Calculated properties

Calculations on MgGeO3 [Cm] with MACE-MPA-0 (machine-learned potential) yield a shear modulus (VRH average) of 51.45 GPa, a Hill-averaged Young's modulus of 133.2 GPa, a Hill-averaged Poisson ratio of 0.294, a polycrystalline longitudinal sound velocity of 6.426 km s⁻¹, a transverse elastic wave velocity in the polycrystal of 3.469 km s⁻¹ and a Debye temperature derived from elastic moduli of 514.4 K. Measurements on MgGeO3 (ilmenite structure, R-3) find a longitudinal speed of sound of 7.97 km/s (polycrystal) and a transverse speed of sound of 4.21 km/s (polycrystal).

Calculations on ZrV5CN5 [P3m1] (ε_biax = +2% in the (0001) plane) with PBEsol yield a V/N of 9.2 Å³/atom.

Calculations on V2CO [R-3m] (ε_biax = -3% in the (0001) plane) with PBE yield a V/N of 9.0 Å³/atom.

Calculations on VSnS4 [P-3m1] with r2SCAN (remark: doubtful) yield an electronic density of states near the Fermi level (within about 0.2 eV) of 0.287 states/eV per atom and a degree of spin polarisation around EF of 92.70 %.

Calculations on MgZn3S4 [P-43m] with HSE06@PBE yield a computed lowest direct band-gap energy E_dir of 3.364 eV. When Zn0.75Mg0.25S (alloy, P63mc) is measured, the band gap is 3.95 eV (film, 300 K, optical transmission).

With PBE+D3(BJ), we obtain for PtTe [R-3m] (ε_biax = +2% in the (0001) plane) an a-axis length of 4.045 Å, a c-axis length of 19.19 Å, a ρ of 11.83 g/cc, a mean nearest-neighbour distance of 2.623 Å, a distance from tellurium to the closest atom in its first coordination shell of 2.623 Å and a largest Te–ligand distance in the first coordination shell of 2.623 Å. Experimentally, unstrained PtTe (ZrCl-type rhombohedral, R-3m) has a = 3.961, c = 19.815 Å (200 K, hexagonal setting, single crystal x-ray diffraction).

With PBEsol, we obtain for InNbC2 [P63mc] an effective mass of electrons of 0.48 m0.

Calculations on cubic CsSnCl3 [Pm-3m] with PBEsol yield a ρ of 3.583 g/cc, a mean nearest-neighbour distance of 2.975 Å, an a-axis length of 5.495 Å and a ⟨d⟩ from the Sn site to its 6 NNs of 2.747 Å. As measured, it has a = 5.589 Å (powder XRD). As measured, CsSnCl3 (monoclinic, P21/c) has a density of 3.46 g/cm³ (single crystal, X-ray density).

Calculations on RuCoSi4 [P4/mmm] with MACE-MPA-0 (machine-learned potential) (remark: without LO-TO splitting) yield an ω_max(Γ) of 343 1/cm.

Calculations on TiNiSi-type MnNiGe (uniaxially strained by +3.6% along [010], zero transverse strain) with PBE yield a mean nearest-neighbour distance of 2.417 Å, a distance from manganese to the closest atom in its first coordination shell of 2.551 Å and a largest Mn–ligand distance in the first coordination shell of 3.218 Å.

With MACE-MPA-0+D3(BJ) (machine-learned potential), we obtain for TiSnS4 [P-3m1] (ε_biax = +2.4% in the (0001) plane) a V/N of 21.0 Å³/atom.

Calculations on ordered Ge0.4Si0.6 [Imm2] ([001] axis strained uniaxially by -0.5%) with r2SCAN yield an a-axis length of 3.911 Å, a lattice parameter b of 3.913 Å, a c-axis length of 27.46 Å, a ρ of 3.627 g/cc, a mean nearest-neighbour distance of 2.382 Å and a distance from silicon to the closest atom in its first coordination shell of 2.365 Å.

With SCAN, we obtain for rocksalt NbC a V/N of 11.4 Å³/atom. As measured, NbC (Fm-3m) has a volume of 11.16 Å³/atom (diffraction).

Calculations on ordered In0.5Ga0.5N [P3m1] (at 9 GPa) with PET-OMAD-S (machine-learned potential) yield a V/N of 12.7 Å³/atom.

Calculations on a sheet of ZrS2 (+4.8% uniaxial strain in its plane, at right angles to a shortest lattice vector) with r2SCAN (remark: without LO-TO splitting) yield an ω_max(Γ) of 333 1/cm.

With PBE, we obtain for wurtzite CdS [P6_3mc] (uniaxially strained by +2.4% along [0001], zero transverse strain) a computed band gap Eg of 1.12 eV. As measured, unstrained CdS (greenockite, P63mc) has a band gap of 2.4 eV.

Calculations on ordered Ge0.5Si0.5O2 [Cmmm] (ε_biax = -1% in the (100) plane) with HSE06@PBE yield a computed band gap Eg of 4.93 eV.

Calculations on ordered Hf0.75Zr0.25O2 [Amm2] ([001] axis strained uniaxially by +1%) with PBEsol yield a largest Zr–ligand distance in the first coordination shell of 2.070 Å and a mean strain normal to the load axis of -0.107 %.

Calculations on Ta2WCN2 [Amm2] with PET-MAD-S 1.6 (machine-learned potential) (remark: without LO-TO splitting) yield an ω_max(Γ) of 725 1/cm.

Calculations on ordered PbZr0.5Ti0.5O3 [Amm2] with PBEsol yield a direction-averaged hole mass mh (harmonic mean) of 0.545 m0.

With MACE-MPA-0 (machine-learned potential), we obtain for ordered PbSn2S1.5Se1.5 [P2/m] (ε_biax = +1.6% in the (001) plane) a V/N of 27.6 Å³/atom.

Calculations on Hf2ZrTiO8 [P-42m] (-0.8% uniaxial strain along [100]) with PBE yield an E(ε) − E(0) of 0.714 meV atom⁻¹ and a stress along the uniaxial loading direction (positive for tension) of -2.417 GPa.

With LDA, we obtain for Ga5AlN6 [P31m] (ε_biax = +4.5% in the (0001) plane, all other strains zero) an E(ε) − E(0) of 66.46 meV atom⁻¹ and an average in-plane stress (tensile positive) of 19.16 GPa.

Calculations on Ta5Nb [P2/m] with PET-MAD-S 1.6 (machine-learned potential) yield a ΔEf of 0.00 eV/atom.

With r2SCAN, we obtain for TaWC2 [P4/mmm] an a-axis length of 3.119 Å, a c-axis length of 4.432 Å, a ρ of 14.97 g/cc, a mean nearest-neighbour distance of 2.206 Å, a distance from carbon to the closest atom in its first coordination shell of 2.206 Å and a largest C–ligand distance in the first coordination shell of 2.216 Å.

With HSE06@PBE, we obtain for cubic GeTe a computed band gap Eg of 0.36 eV. In the lab, GeTe (R3m) shows an optical gap of 0.5 eV.

With PBEsol, we obtain for YScAlN3 [Imm2] a computed band gap Eg of 0.46 eV.

With r2SCAN, we obtain for HfZrN2 [P-6m2] an electronic density of states near the Fermi level (within about 0.2 eV) of 0.726 states/eV per atom and an average band velocity magnitude at EF of 2.970 10⁵ m/s.

With PET-MAD-S 1.6 (machine-learned potential), we obtain for TiWO5 [I4mm] a frequency of the lowest Γ-point optical mode (negative values denote imaginary frequencies) of -182.5 1/cm.

Calculations on In2GaAs3 [P3m1] with PBEsol yield a V/N of 26.4 Å³/atom.

Calculations on W3VS2Se6 [Pm] with PBE+D3(BJ) yield a ΔEf of -0.67 eV/atom.

Calculations on B2 NiZn ([001] axis strained uniaxially by -2.4%) with PBE (remark: without LO-TO splitting) yield an ω_max(Γ) of 239 1/cm.